Computed values

tetragonal Ga1 O6 Sr2 Ta1 [I4/m, No. 87] by r2SCANh => volume 12.2 Å³/atom [observed: volume = 12.27 Å³/atom (298 K, diffraction)]
orthorhombic B2 O4 Sr1 [Pbcn, No. 60] by r2SCAN+rVV10 => volume 12.1 Å³/atom [observed: volume = 12.26 Å³/atom (293 K, diffraction)]
AgAlSiTe4 [I-4] by r2SCAN => volume 31.1 Å³/atom
monoclinic O24 Ti7 Zr5 [Pc, No. 7] by r2SCANh => volume 10.6 Å³/atom
tetragonal N5 Nb4 [I4/m, No. 87] by r2SCAN => volume 11.2 Å³/atom [observed: volume = 11.28 Å³/atom (diffraction)]
anticotunnite Rb2S by HSE06+D3 => volume 32.4 Å³/atom [observed: Rb2S (Fm-3m): volume = 37.31 Å³/atom (diffraction)]
monoclinic N6 Sm1 Ti4 [C2/m, No. 12] by r2SCAN => volume 11.5 Å³/atom
tetragonal B1 Cu2 In1 S4 [I-42m, No. 121] by r2SCAN => volume 17.3 Å³/atom
PtGeS [Pca21] by HSE06 => volume 16.9 Å³/atom
hexagonal Mn3 N1 [P6_322, No. 182] by r2SCAN => volume 11.8 Å³/atom
orthorhombic YMnO3 [Pnma] by r2SCAN+U => volume 11.4 Å³/atom [observed: YMnO3 (P63cm): volume = 12.52 Å³/atom (200 K, diffraction)]
tetragonal BaO2 [I4/mmm] by PBE0 => volume 16.5 Å³/atom [observed: volume = 16.52 Å³/atom (diffraction)]
Mn2Pd4InSb [R-3m] by r2SCAN => volume 16.4 Å³/atom
tetragonal In3 Ru1 [P4_2/mnm, No. 136] by r2SCAN+rVV10 => volume 22.2 Å³/atom
trigonal Co3 Ge2 Mn1 [P-3m1, No. 164], spin-paired calculation by r2SCAN => volume 11.2 Å³/atom
cubic Be2 Os1 Ti1 [Fm-3m, No. 225] by r2SCAN => volume 11.4 Å³/atom
tetragonal Al1 Sn1 V6 [P4/mmm, No. 123] by r2SCAN => volume 14.9 Å³/atom
monoclinic Cl2 Dy1 I1 [C2/m, No. 12] by rev-vdW-DF2 => volume 34.2 Å³/atom
monoclinic Lu2 Mo1 O6 [C2/c, No. 15] by r2SCAN => volume 12.2 Å³/atom
La2Pt3Ge [R-3m] by r2SCAN => volume 20.0 Å³/atom
rhombohedral Ba1 Br1 N1 Sr1 [R-3m, No. 166] by HSE06 => volume 26.8 Å³/atom
orthorhombic In1 La2 Si2 [Pbam, No. 55] by r2SCAN+rVV10 => volume 25.3 Å³/atom
tetragonal Ba1 Se3 [P-42_1m, No. 113] by r2SCAN => volume 29.0 Å³/atom [observed: volume = 28.15 Å³/atom (diffraction)]
cubic Cr4 Ge1 S8 [F-43m, No. 216] by r2SCAN => volume 18.5 Å³/atom
monoclinic Cs4 Hf1 O4 [P2_1/c, No. 14] by r2SCAN => volume 26.5 Å³/atom
monoclinic As2 Cd1 Fe2 H2 O10 [P2_1/c, No. 14] by r2SCAN+U => volume 11.7 Å³/atom
Ca4Ru6O19 [I23], no spin by r2SCAN => volume 12.7 Å³/atom
orthorhombic Bi1 Pd2 [Cmc2_1, No. 36] by r2SCAN+rVV10 => volume 18.8 Å³/atom
tetragonal Ga2 O6 Sr3 [I4/mmm, No. 139] by r2SCAN => volume 13.6 Å³/atom
tetragonal In6 La1 Y1 [P4/mmm, No. 123] by r2SCAN => volume 25.8 Å³/atom
orthorhombic Ca1 Pd1 Zn1 [Pnma, No. 62] by r2SCAN => volume 19.9 Å³/atom
Sr6YAl(BO3)6 [R-3] by HSE06 => volume 12.2 Å³/atom